compound	symmetry	case	theory	remark	result	expt.
Mn3Fe2Ge2Si	No. 72	-	r²SCAN	-	shear elastic modulus 65 GPa; modulus of elasticity 170 GPa	-
Mg4NiO5	No. 15	-	r²SCAN	-	density 4.14 g/cm3; energy relative to the most stable decomposition products 85 meV/atom; cohesive energy per atom 5.11 eV/atom	-
ordered Sn0.125Ge0.5Si0.375	No. 215	-	r²SCAN+rVV10	-	mean atomic volume 23 A^3/atom	-
monoclinic yttrium orthoniobate	-	(010) surface	DFT-LDA	-	ionisation energy 7.8 eV	-
BaZr12Al2Ge	No. 63	-	r²SCAN	-	total magnetic moment per atom 0.0 μ_B/atom	-
Ho5Mn2O12	No. 12	-	r²SCAN+U	-	density 7.96 g/cm3; energy relative to the most stable decomposition products 8 meV/atom; DOS at EF 0.37 per eV per atom	-
Ni(NO3)2	P-1	-	r²SCAN+U+rVV10	-	total magnetic moment per atom 0.0 μ_B/atom	-
PaNi5	No. 216	-	r²SCAN	-	signed spin polarisation of the current (majority +, minority −) -40 %; smallest unscreened plasma frequency for any polarisation direction 2.37 eV; maximum plasma frequency over all directions 2.37 eV; ρλ figure of merit 17.2 10⁻¹⁶ Ω m²; minimum ρλ over the transport axes 17.2 10⁻¹⁶ Ω m²; resistivity–mean free path product along the least favorable axis 17.2 10⁻¹⁶ Ω m²	-
Mn2Os3Si	No. 71	(100) surface	r²SCAN	-	E_vac − EF 4.9 eV	-
Ta4Au2C3	No. 164	-	r²SCAN	-	mean atomic volume 14 A^3/atom	-
ErZrNi	No. 62	(010) surface, non-spin-polarized	r²SCAN+rVV10	-	E_surf 1.8 J m⁻²	-
SrCa2Sn2O7	No. 36	-	r²SCAN+rVV10	-	incompressibility 148 GPa	-
Cu2SeS	P-4m2	(103) surface	r²SCAN	-	E_surf 0.5 J m⁻²	-
RbKAgSeCl	P63mc	-	r²SCAN+rVV10	-	mean atomic volume 30 A^3/atom	-
CaCoSi2	No. 63	(010) surface	r²SCAN	on the first side of (010), with the saddle 0.13 eV below the gas	Ea(NH3(g) dissociative adsorption, r2SCAN) 0.00 eV	-
Ca2ZrO4	No. 55	-	r²SCAN	-	mean atomic volume 13 A^3/atom	-
TiIrP	No. 216	-	HSE	-	theoretical min. direct gap 2.16 eV; theoretical band gap with SOC 1.70 eV	-
Li8Sr3Ca3Si4N12	P2	-	an estimate of Ce³⁺'s light (PBEsol ΔSCF and a learned potential's force constants, scaled to measurement)	-	estimated Ce³⁺ 5d→4f emission energy 2.18 eV	-
Na2Ti6O11	No. 12	-	r²SCAN	-	incompressibility 124 GPa	-
Ag2GeTe2S	Cmc21	-	a search for surface states (r²SCAN+rVV10)	a narrow gap among heavy atoms, without spin-orbit coupling	theoretical extension of empty surface states into the gap from the conduction band edge 0.00 eV; theoretical energy by which filled surface states extend into the bandgap 0.00 eV; theoretical total extent of surface states into the band gap 0.00 eV	-
Li8Ba16Sc8AlSi15	No. 1	-	r²SCAN	-	density 3.65 g/cm3; energy relative to the most stable decomposition products -4 meV/atom; cohesive energy per atom 3.66 eV/atom; DOS at EF 0.03 per eV per atom	-
YCoGe2	Cmcm	-	r²SCAN	-	total magnetic moment per atom 0.0 μ_B/atom	-
germanium disulphide	No. 166	(10-11) surface	r²SCAN+rVV10	-	E_surf 0.3 J m⁻²	-
zinc silicon diphosphide	No. 29	-	HSE	-	formation energy per atom -0.4 eV/atom	ZnSiP2 (I-42d): formation enthalpy = -0.321 eV/atom